* CH7N7O4 (Pc), +1.2% biaxial strain in the (001) plane: rVV10 calculated lowest direct band-gap energy E_dir 2.202 eV
* PbCd4Se5 (Imm2), -4.5% uniaxial strain along [001], other dimensions held: HSE12 calculated lowest direct band-gap energy E_dir 2.539 eV
* AgScTe2 (I-42d): r²SCAN calculated lowest direct band-gap energy E_dir 1.858 eV
* wurtzite BeTe (P63mc): HSE06 calculated lowest direct band-gap energy E_dir 3.546 eV; vs lab value: BeTe (F-43m): smallest direct gap 4.1 eV (298 K)
* CuAg3Mo2Te8 (F222), +2% biaxial strain in the (010) plane: GW (G0W0 from r2SCAN) calculated lowest direct band-gap energy E_dir 1.032 eV
* LaScAg2Cd2Sb4 (P3m1): PBE0 calculated lowest direct band-gap energy E_dir 1.567 eV
* Pb4Zn2S3Te3 (P3m1), at 3 GPa: HSE06 calculated lowest direct band-gap energy E_dir 1.255 eV, hole eff. mass (directional harmonic avg.) 0.872 m_e
* K2AlInSb2 (Cm): TPSSh calculated lowest direct band-gap energy E_dir 1.127 eV
* SnPb2TeO4Br2 (Amm2), -1.2% biaxial strain in the (100) plane: HSE06 calculated lowest direct band-gap energy E_dir 2.467 eV, hole eff. mass (directional harmonic avg.) 1.061 m_e, elastic strain energy 1.748 meV per atom, avg. in-plane stress (+ = tension) -1.164 GPa
* alpha-Li3Sb, +3.6% biaxial strain in the (0001) plane, other dimensions held: PBE0@PBE calculated lowest direct band-gap energy E_dir 2.983 eV; vs lab value: Li3Sb (Fm-3m): smallest direct gap 3.1 eV (film, optical)
* corundum-type In2O3, +2.25% shear strain between [0001] and [1-100]: mTASK calculated lowest direct band-gap energy E_dir 2.747 eV; vs lab value: unstrained In2O3 (Ia-3): band gap 2.7 eV
* ZnTa2O6 (C2), -1.2% biaxial strain in the (001) plane: PBEsol calculated lowest direct band-gap energy E_dir 4.051 eV; vs lab value: unstrained ZnTa2O6 (Pbcn): band gap 4.36 eV
* ScNiSb (F-43m), on the lattice of LuNiSb: r2SCANh calculated lowest direct band-gap energy E_dir 1.539 eV, maximum local spin moment 0.000 Bohr magnetons
* A-type Y2O3 (P-3m1), -1% uniaxial strain along [11-20]: HSE06 calculated lowest direct band-gap energy E_dir 6.081 eV, hole eff. mass (directional harmonic avg.) 0.895 m_e, elastic strain energy 0.321 meV per atom, σ (uniaxial, tension positive) -0.715 GPa; vs lab value: unstrained Y2O3 (Ia-3): band gap 5.6 eV (approximate)
* CdZn5S6 (R3), +4.5% uniaxial strain along [11-20]: PBEsol calculated lowest direct band-gap energy E_dir 1.704 eV
* BaAl2Sn2O8 (P-3): GW (G0W0 from PBEsol) calculated lowest direct band-gap energy E_dir 5.107 eV
* Pb3Cd2Te5 (R-3m): r²SCAN (remark: doubtful: the gap is so narrow that the bands may be crossed or inverted) calculated lowest direct band-gap energy E_dir 0.844 eV
* AlSc2InN4 (P2/m): GW (G0W0 from PBE) calculated lowest direct band-gap energy E_dir 2.719 eV
* Sn4GeS4Se6 (P3m1), +2.4% uniaxial strain along [0001]: HSE06+D3 calculated lowest direct band-gap energy E_dir 1.080 eV, elastic strain energy 0.544 meV per atom, σ (uniaxial, tension positive) 0.360 GPa
* C8H7NO2 (P2_1): rVV10 calculated lowest direct band-gap energy E_dir 2.413 eV
* Zn3Ga2Se6 (R3): HSEsol calculated lowest direct band-gap energy E_dir 2.116 eV
* CaNb2S6 (C2/m), -3% uniaxial strain along [100]: N12-SX calculated lowest direct band-gap energy E_dir 1.930 eV
* Nb2MoO8 (C2/m), on the lattice of V2MoO8: SCAN+rVV10 calculated lowest direct band-gap energy E_dir 1.052 eV
* Na4HgP2 (R-3m), +1.5% uniaxial strain along [0001]: GW (G0W0 from PBE) calculated lowest direct band-gap energy E_dir 1.938 eV